Task: estimate the mTASK result for calcium tetraborate [Cmcm, no. 63] (biaxially strained by +2.4% in the (001) plane).
Answer: hole conductivity effective mass (directional harmonic mean) 2.925 m_e

Q: What does MS-PBEl give for Ag<sub>2</sub>AsOF<sub>5</sub> [Imm2, no. 44]?
A: The effective mass of electrons is 0.58 m_e.

Task: estimate the HSE06 result for Hg<sub>3</sub>Zn<sub>3</sub>S<sub>2</sub>Se<sub>4</sub> [P3m1, no. 156].
Answer: calculated energy band gap 0.7 eV

Q: What does PBEsol give for Ga<sub>2</sub>AlAs<sub>3</sub> [I-4m2, no. 119] (biaxially strained by -2.4% in the (001) plane)?
A: The atomic volume is 22 Å³/atom.

Q: What does rSCAN give for RbAuF6 [R-3] (remark: doubtful)?
A: The effective mass of electrons is 4.59 m_e.

Task: estimate the PBEsol result for C49 zirconium disilicide.
Answer: atomic volume 16 Å³/atom
Experimentally, it has a volume of 16.79 Å³/atom (diffraction).

Task: estimate the HSE06+D3(BJ) result for NiSe2 [R-3m].
Answer: DOS near E<sub>F</sub> (about ±0.2 eV) 0.396 states/eV per atom and average Fermi velocity 4.524 10⁵ m/s

Q: What does TPSS give for MgPb<sub>4</sub>S<sub>4</sub>Se [R3m, no. 160]?
A: The hole conductivity effective mass (directional harmonic mean) is 0.180 m_e.

Q: What does r2SCAN give for BaMgAsF [P4/nmm, no. 129]?
A: The formation energy per atom is -2.3 eV atom⁻¹.

Task: estimate the r2SCAN result for NbSn [I4/mmm, no. 139] ([001] axis strained uniaxially by +1.6%).
Answer: mean strain normal to the load axis -0.355 %

Q: What does r2SCAN give for AgTaNbSb3 [I212121]?
A: The atomic volume is 21 Å³/atom.

Task: estimate the PET-OMAD-S (machine-learned potential) result for KS [Fm-3m].
Answer: formation energy per atom -0.3 eV atom⁻¹
Experimentally, K2S2 (P-62m) has a formation enthalpy of -432 kJ/mol (powder, 298.15 K, National Bureau of Standards selected value from evaluated thermochemical measurements).